Computed values

## Nb1 W1 (space group #65)
DFT-r2SCAN results
volume: 16.8 Å³/atom

## Ca2Mg3Cu2 (space group C2/m)
DFT-r2SCAN results
volume: 22.8 Å³/atom

## monoclinic NbTe₂ (space group #12), -1% (100) biaxial strain
DFT-PBEsol results
volume: 24.8 Å³/atom
measured: unstrained NbTe2 (C2/m): volume = 26.20 Å³/atom (diffraction)

## Co4 Fe1 Ga3 (space group #123)
DFT-PBEsol results
volume: 11.4 Å³/atom

## Co3 Si1 (space group #194)
DFT-HSE06 results
volume: 10.0 Å³/atom

## Ge4 Ir5 Ru1 Ta2 (space group #139), +1.6% (001) biaxial strain
DFT-PBEsol results
volume: 14.7 Å³/atom

## Zr2FeN (space group P63/mmc)
TM results
volume: 14.7 Å³/atom

## wurtzite-stannite Cu₂ZnSiSe₄
rVV10 results
volume: 22.3 Å³/atom

## Al3 Ni1 Pt1 (space group #156)
rSCAN results
volume: 14.7 Å³/atom

## K1 Nb1 S3 (space group #38)
optPBE-vdW results
remark: doubtful: it relaxed to a cell whose proportions differ from the given one's by over 8%
volume: 25.4 Å³/atom

## Ti3MoSi4 (space group Pm), -1.5% biaxial strain in the (001) plane
DFT-r2SCAN results
volume: 14.3 Å³/atom

## B1 V2 (space group #140)
OFR2 results
volume: 10.3 Å³/atom